Computed values

When orthorhombic Ga2Mo (Fddd) is calculated with r²SCAN, the volume is 15.1 Å³/atom.
When monoclinic ordered Sb2Te1.5Se1.5 (Cm) is calculated with r²SCAN+rVV10, the volume is 30.1 Å³/atom.
We ran r²SCAN on Mo5P6 (Pm) and found that its volume is 15.1 Å³/atom.
When triclinic ZnI2 (P1) is calculated with r²SCAN+rVV10, the volume is 35.8 Å³/atom.
We ran optB86b-vdW on monoclinic Sn5BiSe6 (P2_1/m) and found that its volume is 27.0 Å³/atom.
We ran HSEsol on rhombohedral In26AuAs26I (R3m) and found that its volume is 28.0 Å³/atom.
When triclinic Cr25In4Zn75N104 (P1) is calculated with r²SCAN, the volume is 11.4 Å³/atom.
When Pr4MgNi (F-43m) is calculated with r²SCAN, the volume is 29.5 Å³/atom.
We ran r²SCAN on monoclinic Zn2(CO3)(OH)2 (P2_1/c) and found that its volume is 8.9 Å³/atom.
When rhombohedral ZnThAsN (R-3m) is calculated with r²SCAN, the volume is 19.2 Å³/atom.
When triclinic Mo3MgSe4 (P-1) is calculated with r²SCAN, the volume is 20.9 Å³/atom.
When KAg2SbS4 (I222) is calculated with r²SCAN+rVV10, the volume is 24.7 Å³/atom. As measured, KAg2SbS4 (I-42m) has a volume of 25.01 Å³/atom (diffraction).
We ran r²SCAN on Mo3As (P4/nmm) and found that its volume is 15.8 Å³/atom.
We ran r²SCAN on orthorhombic W3Pt2O12 (Cmm2) and found that its volume is 12.0 Å³/atom.
We ran r²SCAN on MnV2Se3 (P63/mcm) and found that its volume is 18.9 Å³/atom.
When LiTlCd2Te4 (I-42m) is calculated with r²SCAN+rVV10, the volume is 34.1 Å³/atom.
When tetragonal Ti7Mg2C7O2 (I4/mmm) is calculated with r²SCAN+rVV10, the volume is 10.0 Å³/atom.
We ran r²SCAN on orthorhombic NaB6 (Cmmm) and found that its volume is 8.0 Å³/atom.
When HfTi2O6 (C2/m) is calculated with r²SCAN+rVV10, the volume is 11.3 Å³/atom.
We ran r²SCAN on trigonal Li2La8Si6O26 (P-3) and found that its volume is 13.4 Å³/atom.
When NiAs2O6 (P-31m) is calculated with r²SCAN, the volume is 9.7 Å³/atom.
When tetragonal Ta2Sc7N7 (I4/mmm) is calculated with r²SCAN, the volume is 12.4 Å³/atom.
When rhombohedral ordered GeTe0.25Se0.75 (R3m) is calculated with r²SCANh, the volume is 26.6 Å³/atom.
When orthorhombic CaSiN2 (P2_12_12_1) is calculated with r²SCAN, the volume is 12.3 Å³/atom. Measurements on CaSiN2 (Pbca) find a volume of 12.11 Å³/atom (150 K, diffraction).
We ran r²SCAN on CsLa6Ta11WO40 (P-1) and found that its volume is 17.0 Å³/atom.
We ran r²SCAN on Gd2Hf2O7 (Pmm2) and found that its volume is 13.2 Å³/atom.
When orthorhombic Zr2N2Po (Pnma) is calculated with r²SCAN+rVV10, the volume is 18.9 Å³/atom.
We ran r²SCAN+rVV10 on orthorhombic ordered CsCaSb0.5As0.5 (Pmma) and found that its volume is 39.5 Å³/atom.
When orthorhombic ordered In0.5Al0.5P (Pmc2_1) is calculated with r²SCAN+rVV10, the volume is 22.8 Å³/atom.
When cubic Mo2Sc (Fd-3m) is calculated with r²SCAN, the volume is 18.1 Å³/atom.
When tetragonal Zn2CuRhSb2 (I-42d) is calculated with r²SCAN+rVV10, the volume is 18.3 Å³/atom.
We ran r²SCAN on orthorhombic ZnNi2Fe (Pmma) and found that its volume is 11.5 Å³/atom.